Simulation summary

With r2SCAN meta-GGA, we obtain for CaTiN2 in P4/nmm (remark: without LO-TO splitting) a highest phonon wavenumber at q = 0 (without LO–TO splitting) of 846 1/cm.

With r2SCAN+rVV10, we obtain for r-boron nitride (temp. 300 K) a median speed of heat-carrying phonons along the highest-κ direction of 10 km/s and a median τ of heat-carrying phonons along the κ_max direction of 7.1 ps.

With HSE06 + SOC, we obtain for p-type carriers in 2H-tungsten diselenide a thermopower S with 1e+18 carriers/cm³ at 300 K of 505 μV K⁻¹, a thermopower S with 1e+19 carriers/cm³ at 300 K of 313 μV K⁻¹, a thermopower S with 1e+20 carriers/cm³ at 300 K of 154 μV K⁻¹ and a thermopower S with 1e+21 carriers/cm³ at 300 K of 31 μV K⁻¹.

Calculations on p-type carriers in K2PtH4 in P42/mnm with r2SCAN + SOC (remark: The holes are so heavy that they may hop rather than move in bands, which the calculation assumes) yield a thermopower S with 1e+18 carriers/cm³ at 300 K of 848 μV K⁻¹, a thermopower S with 1e+19 carriers/cm³ at 300 K of 649 μV K⁻¹, a thermopower S with 1e+20 carriers/cm³ at 300 K of 450 μV K⁻¹ and a thermopower S with 1e+21 carriers/cm³ at 300 K of 249 μV K⁻¹.

Calculations on PdSe2 in P21/c (at 300 K) with r2SCAN+rVV10 yield a phonon frequency at 50% of cumulative κ_lat (grain size 100 nm) of 62 1/cm and a phonon frequency at 90% of cumulative κ_lat (grain size 100 nm) of 180 1/cm.

Calculations on Sc2Rh4ZnGa in P4/mmm with r2SCAN meta-GGA yield a formation enthalpy of -0.94 eV atom⁻¹.

Calculations on Zn4MnSe4S in Imm2 with r2SCAN and PBEsol+U yield a clamped-ion dielectric permittivity ε(∞) of 6.91, an ionic dielectric constant of 3.00, a RI of 2.63, an optical anisotropy Δn of 0.029, a sub-bandgap reflectance of 0.202 and an electronic polarizability of 35.6 Å³ per formula unit.

Calculations on CaMnGe in P4/nmm with r2SCAN meta-GGA yield a relative volume increase due to zero-point motion of 0.53 % of volume, a volume V at T = 300 K of 21.66 Å^3/atom, a mass density at 300 K of 4.28 g/cm3, a static bulk modulus of 56 GPa, a bulk modulus B at 0 K of 55 GPa and a bulk modulus B at 300 K of 54 GPa. In experiments on it, the volume is 21.68 Å³/atom (diffraction).

With r2SCAN + SOC, we obtain for ScInSe3 in Cmc21 (remark: The undoped crystal's own electrons and holes change the coefficient by 10 μV/K or more up to 10¹⁹ per cm³ at 900 K, and the second set's often at heavier doping and lower temperature too. Those values hang on the gap, and on giving electrons and holes the same relaxation time. r2SCAN usually makes a gap too narrow. HSE06 gives these bands a gap of 1.29 eV) an undoped conductivity σ along lattice vector a divided by scattering time τ at 600 K of 0.0016 ×10¹⁸ per Ω m s, an undoped conductivity σ along lattice vector a divided by scattering time τ at 900 K of 0.048 ×10¹⁸ per Ω m s, an intrinsic b-axis conductivity normalised by the relaxation time τ at 600 K of 0.0018 ×10¹⁸ per Ω m s, an intrinsic b-axis conductivity normalised by the relaxation time τ at 900 K of 0.039 ×10¹⁸ per Ω m s, a relaxation-time-normalized electrical conductivity of the undoped crystal parallel to the c axis at 600 K of 0.0029 ×10¹⁸ per Ω m s and a relaxation-time-normalized electrical conductivity of the undoped crystal parallel to the c axis at 900 K of 0.081 ×10¹⁸ per Ω m s.

With PBEsol + SOC, we obtain for BaSn3 in P63/mmc a superconducting pairing gap of 0.18 meV, a relative width of the superconducting gap distribution of 38 %, a London penetration length of 52 nm, a coherence length in the superconducting state of 590 nm, a renormalized Sommerfeld coefficient γ_0(1 + λ_ep) of 5.9 mJ/(K² mol of formula units) and a spin-summed Fermi-level DOS of 0.39 per eV per atom.

With r2SCAN meta-GGA, we obtain for D023-ZrGa3 a high-energy cut-off of the phonon spectrum of 32 meV.

With r2SCAN meta-GGA, we obtain for epsilon-nickel nitride an average second-order on-site IFC of Ni atoms of 159 N/m and an average second-order on-site IFC of N atoms of 255 N/m.